Compound, Space group, lab value, Method, Remark, ΔHf [eV atom⁻¹]
SrAu2Zn2, I4/mmm, -, optPBE-vdW, -, -0.57
W2AlC, P6_3/mmc, -, r2SCAN meta-GGA, -, 0.01
SnGeBi2S5, R3m, -, r2SCAN+rVV10, -, -0.40
BaZr2As2, I4/mmm, -, r2SCAN meta-GGA, -, -1.10
Mg2V4CN, P-3m1, -, DFT (PBEsol), -, -0.48
Sn4CdSTe4, R3m, -, DFT-LDA, -, -0.28
ZnIn3PTe4, P1, -, r2SCAN meta-GGA, -, -0.47
CsNaZn2P2, P4mm, -, DFT-LDA, -, -0.41
K2SrCdCl6, Fm-3m, -, optB88-vdW, -, -2.06
CuInSe2, P3m1, CuInSe2 (I-42d): formation enthalpy = -200 kJ/mol, r2SCAN meta-GGA, -, -0.49
Li2ZnSnS4, I-42m, -, r2SCAN+D3(BJ), doubtful: it includes the strain energy of another functional's geometry, -1.11
Hf3NbCN3, P4/mmm, -, BEEF-vdW, -, -1.40
CaLaRu2Sn2, P4mm, -, HSE06 hybrid DFT, doubtful: it includes the strain energy of another functional's geometry, -0.58
Al6P2AsSb3, P3m1, -, DFT-LDA, -, -0.32
Cu4In, I4/m, -, r2SCAN meta-GGA, -, 0.02
GaN, -, formation enthalpy = -100 kJ/mol, PET-OMAD-S (machine-learned potential), -, -0.61
Ti2VMoN2, Imm2, -, HSE06 hybrid DFT, -, -0.99
Hf2V3Co, R-3m, -, r2SCAN meta-GGA, -, -0.16
NiAu3, P6_3/mmc, -, OFR2, -, 0.09
Ta3Mo5, Im-3m, -, r2SCAN meta-GGA, -, -0.17
CoAgSn4, P4/mmm, -, rMS-RPBEl, -, -0.03
LuTaN2, P6_3/mmc, -, optB88-vdW, -, -1.96
AgCuZnSiSe4, I-4, -, HSE06 hybrid DFT, -, -0.51
GaH3, Immm, -, rev-vdW-DF2, -, 0.33